DFT results

With rev-vdW-DF2, we obtain for tetragonal BaWO4 an isotropic shear modulus of 26.0 GPa, an isotropic Young's modulus of 68.4 GPa, an isotropic Poisson's ratio of 0.316, an elastic constant C11 of 97.4 GPa, an elastic constant C12 of 56.7 GPa and an elastic constant C13 of 43.1 GPa. With revPBE+D3, we obtain for FeB-type TiSi a lattice constant a of 6.357 Å, a lattice constant b of 3.578 Å and a lattice constant c of 4.911 Å. Measurements on it find a = 6.55, b = 3.64, c = 4.99 Å (published cell of synthetic TiSi, on the paper's own axes). Calculations on Ba4Ge3S9Cl2 [P63] (at the r2SCAN+rVV10 geometry) with HSE06 with spin-orbit coupling yield a calculated band gap of 3.76 eV. As measured, it has a band gap of 2.91 eV (hexagonal). With HSE06, corrected for spin-orbit coupling, we obtain for AlVTe2O8 [P21/c] a calculated least direct gap of 4.31 eV. As measured, it has a band gap of 2.9 eV (UV-vis diffuse reflectance).